First-principles data

formula & space group & system & experimental value & functional & remark & result \\
\hline
Li2HfCl6 & R-3 & -2% uniaxial strain along [11-20] & - & PET-OMat-S+D3(BJ) (machine-learned potential) & - & energy relative to the unstrained structure 1.261 meV/atom; uniaxial stress σ (positive in tension) -0.923 GPa \\
AlIrO₄ & Cmmm, orthorhombic & - & - & SevenNet-l3i5 (machine-learned potential) & - & bulk modulus K 219 GPa \\
Ag₈SF₆ & R3̄, rhombohedral & - & - & SevenNet-0 (machine-learned potential) & - & formation energy from the elements -0.81 eV atom⁻¹ \\
CuCo₂Nb & P4/mmm, tetragonal & - & - & HSE & doubtful: a missing or small moment may come from starting with too little spin, or none & formation energy from the elements 0.29 eV atom⁻¹ \\
BiYK₂S₄ & P2/m, monoclinic & uniaxially strained by +1.5% along [100] & - & PET-OMAD-S (machine-learned potential) & - & volume 26.0 Å3/atom \\
tetragonal GeO₂ & - & shear strain of +4.5% between the [001] and [110] directions & unstrained GeO2 (rutile, P42/mnm): band gap = 4.68 eV (10 K, optical absorption) & HSE & - & calculated band gap 3.80 eV \\
rhombohedral NbLiO₃ & R3c, rhombohedral & P = 6 GPa & NbLiO3 (R3c) at ambient pressure: smallest direct gap = 3.8 eV (single crystal, optical absorption) & HSE & - & calculated direct band gap 5.262 eV \\
Cu₂Ge₃O₈ & C2/m, monoclinic & - & - & r²SCAN & not the ground state; doubtful & harmonic mean of the directional hole effective masses 1.911 m₀ \\
TaKAs₂ & I4̄2d, tetragonal & +1.6% biaxial (001) strain at constant perpendicular cell length & - & GW (G₀W₀@HSE06) & - & calculated band gap 1.08 eV \\
AuIr₂Sc₄ & R3̄m, rhombohedral & - & - & r²SCAN & - & crystallographic density Dx 9.388 g/cc; average nearest-neighbor distance 2.735 angstrom; length of lattice vector a 4.586 angstrom; c-axis lattice parameter 22.17 angstrom; mean distance d_avg of the 14 nearest atoms from the Au site 3.011 angstrom \\
AlPS₃Se & P1, triclinic & biaxially strained by -0.8% in the (001) plane & - & PBEsol0 & - & calculated band gap 3.70 eV \\
NiAs-type ScTe & P63/mmc & -1% biaxial strain in the (11-20) plane & - & HISS & - & DOS within ~0.2 eV of EF 0.440 states/eV per atom; energy relative to the unstrained structure 1.988 meV/atom; ⟨σ∥⟩ (tension positive) -1.311 GPa \\
Cd₃YLa₂ & P3̄m1, trigonal & - & - & PET-MAD-S 1.6 (machine-learned potential) & - & arithmetic mean of the Voigt and Reuss shear moduli 17.18 GPa; VRH Young's modulus 46.43 GPa; highest zone-center phonon frequency of the computed cell 117.2 1/cm; mixing energy relative to LaCd and YCd in the Pm3̄m structure 12 meV/atom; VRH Poisson's ratio 0.351; isotropic aggregate VP 3.324 km s⁻¹ \\
Sr₂NH & P3̄m1, trigonal & - & - & GW (G₀W₀@r²SCAN) & - & calculated direct band gap 2.507 eV \\
Ga5N4As & I-4m2 & - & - & N12 & - & volume 13.1 Å3/atom \\
InGeSbS & P3m1, trigonal & - & - & PET-OMAD-S+D3(BJ) (machine-learned potential) & - & volume 25.7 Å3/atom \\
SnAl₂ZnSb₄ & I4̄2m, tetragonal & - & - & TASK & - & calculated band gap 0.93 eV \\
ZnV₃ & Pm3̄n, cubic & - & - & GGA-PBEsol & - & VRH Poisson's ratio 0.394; isotropic aggregate VP 5.828 km s⁻¹; vt (polycrystal) 2.433 km s⁻¹; θD^el 348.6 K \\
TaNb5 & C2/m & - & - & PET-MAD-S 1.6 (machine-learned potential) & - & wavenumber of the lowest-lying optical phonon at the Brillouin zone centre (negative if imaginary) 95.89 1/cm \\
Ir₂Mg₂P & P4/mbm, tetragonal & - & - & HSEsol & - & DOS within ~0.2 eV of EF 0.344 states/eV per atom \\
rock-salt HfN & Fm-3m & - & - & GGA-PBEsol & doubtful & highest zone-center phonon frequency of the computed cell 504.8 1/cm \\
CuCa₂O₃ & Immm, orthorhombic & biaxially strained by +2% in the (100) plane & - & vdW-DF-cx & - & DOS within ~0.2 eV of EF 0.125 states/eV per atom; energy relative to the unstrained structure 10.97 meV/atom; ⟨σ∥⟩ (tension positive) 6.837 GPa \\
Mg₂GeO₄ & Fd3̄m, cubic & uniaxially strained by -3% along [001] & - & rigid-ion Morse (force field) & - & wavenumber of the lowest-lying optical phonon at the Brillouin zone centre (negative if imaginary) 192.7 1/cm \\
Zr₃Al & P6₃/mmc, hexagonal & - & Zr3Al (Pm-3m): volume = 21.18 Å³/atom (diffraction) & EAM (force field) & - & volume 22.3 Å3/atom \\